r²SCAN run on β-cadmium diphosphide (space group P43212) finished: softest optical mode frequency at q = 0 (negative if unstable) = 39.79 cm^-1, average high-frequency dielectric constant = 8.875, polarization-averaged long-wavelength refractive index = 2.979 [experiment: refractive index 3.281 (single crystal, at 632.8 nm, along c, 293 K); CdP2 (tetragonal): electronic permittivity 7.7 (single crystal, along c, 300 K, infrared reflectivity oscillator fit)]
PBEsol run on IrPt2Ag (space group Pmmm), with the lattice vectors of IrPt2Cu (remark: without LO-TO splitting) finished: maximum zone-center phonon frequency (no LO-TO splitting) = 242 cm^-1
SevenNet-l3i5 (machine-learned potential) run on Rb2TeF4Br2 (space group I4/mmm) finished: bulk modulus = 13 GPa
PBEsol+DMFT run on TiGe (space group P-6m2), with the lattice vectors of SnGe finished: theoretical band gap = 0.00 eV
PBEsol run on MgBeZn4Se6 (space group P3m1) finished: theoretical band gap = 1.55 eV
optB88-vdW run on TaMoW2 (space group Fm-3m), with the lattice vectors of TaNbW2 finished: near-Fermi-level density of states (DOS, window half-width ≈ 0.2 eV) = 0.412 states/eV per atom, avg. Fermi velocity v_F = 7.425 10⁵ m/s
PBEsol run on NbPtCu2 (space group P4/mmm) (remark: without LO-TO splitting) finished: maximum zone-center phonon frequency (no LO-TO splitting) = 214 cm^-1
PET-OMAD-S (machine-learned potential) run on V2Al3 (space group C2/m) finished: bulk modulus = 128 GPa
PBEsol run on Ti2SeS (space group Imma), on the lattice of Zr2SeS finished: average nearest-neighbour interatomic distance = 2.502 Å, mean bond length between the Ti site and its 10 nearest neighbours = 2.883 Å
LDA run on ordered Rb0.5K0.5TlBr0.5Cl1.5 (space group Pm) finished: formation energy = -1.54 eV/atom
optPBE-vdW run on ordered VS0.5Te1.5 (space group P-3m1) finished: volume per atom = 24.7 Å^3/atom
PET-OMAD-S+D3(BJ) (machine-learned potential) run on Na2Li2CaP2 (space group R-3m), -2.4% uniaxial strain along [1-100] finished: volume per atom = 17.7 Å^3/atom
LDA run on Zr2Sn (space group I4/mcm) finished: volume per atom = 21.6 Å^3/atom
LDA run on Al2B2P3As (space group P3m1) finished: near-Fermi-level density of states (DOS, window half-width ≈ 0.2 eV) = 0.077 states/eV per atom
r²SCAN run on Pd5PtSn2 (space group I4/mmm) finished: formation energy = -0.50 eV/atom
r²SCAN run on V2CuGa (space group P4/mmm) finished: volume per atom = 12.9 Å^3/atom